Computed values

Task: estimate the r2SCAN+D3(BJ) result for a sheet of W2SSe3 (Pmc21) (1 layer) (remark: doubtful).
Answer: ionization energy 5.59 eV

Q: What does revPBE give for the (110) face of iron cobalt oxide FeCoO2 (P4/mmm) (thickness t = 8.5 Å) (remark: not the ground state)?
A: The density of states within about 0.2 eV of the Fermi energy is 0.499 states/eV per atom, the spin polarisation near the Fermi level is -94.56 % and the largest local spin magnetic moment μ_spin is 3.705 μB.

Experiment gives Sb2Se2Te (R3m) a = 4.112, c = 29.495 Å (diffraction).
Q: What does PBE+D3(BJ) give for Sb2Se2Te (R3m)?
A: The cell parameter a is 4.107 Å and the lattice parameter c is 28.60 Å.

Q: What does PBE+D3(BJ) give for a 2D sheet of HfSSe (P3m1) (layer count 3)?
A: The average nearest-neighbor distance is 2.586 Å, the thickness between the outermost atoms is 14.94 Å and the average layer spacing d_avg is 5.945 Å.

Task: estimate the GGA-PBEsol result for a C-for-N substitution (C_N) (site 2 of 8) in SnGe2Si3N8 (Pm) (4.17% C substitution) (remark: doubtful).
Answer: calculated largest energy gap near the Fermi level 1.046 eV

Q: What does PBE+D3(BJ) give for HfTaSe4 (C2/m)?
A: The average volume per atom is 22.4 Å3/atom.

Task: estimate the MEAM (force field) result for the (001) surface of MoPt2 (Immm) (4.1 Å film).
Answer: specific surface energy 2.89 J/m^2

Task: estimate the PET-OMat-S (machine-learned potential) result for P substituting for Si in Ge7Si (P3m1) (1 in 4).
Answer: ΔE_sub 0.17 eV

Q: What does MACE-MPA-0 (machine-learned potential) give for Mg2Zn (C2/c)?
A: The ΔHf is -0.02 eV per atom.

Task: estimate the PBE+D3 result for Ge9Sn2C (Cm) (remark: doubtful: it includes the strain energy of another functional's geometry).
Answer: ΔHf 0.21 eV per atom

Q: What does rSCAN give for the (11-20) surface of MgZnO2 (P3m1) (9.8 Å film)?
A: The ionization energy is 6.04 eV.

Q: What does optB88-vdW give for a neutral interstitial O atom (O_i) in α-AlCaF5 (C2/c) (supercell size: 28 atoms, reference: pure elements) (remark: doubtful: it includes the strain energy of another functional's geometry)?
A: The energy of formation is 2.28 eV.

Task: estimate the optB88-vdW result for a Cl-for-Se substitution (Cl_Se) in tantalum selenide TaSe2 (P63/mmc) (substituted fraction x = 1/16).
Answer: density of states within about 0.4 eV of the Fermi energy 0.566 states/eV per atom

Task: estimate the GGA-PBEsol result for neutral antisite Ta on the Nb sublattice (Ta_Nb) in tantalum niobium nitride Ta2NbN3 (P-62c) (simulation box of 36 atoms).
Answer: mean outward NN displacement Δr around the defect -0.010 Å and greatest distance moved by any host atom 0.010 Å

Q: What does RPBE give for the (100) surface of Hf3TiNb2N6 (C2/m) (13.4 Å film)?
A: The density of states within about 0.2 eV of the Fermi energy is 0.348 states/eV per atom.

Task: estimate the GGA-PBE result for a neutral Mn interstitial in ilmenite-type MnSnO3 (R-3) (40-atom cell, from the pure elements).
Answer: energy of formation 2.90 eV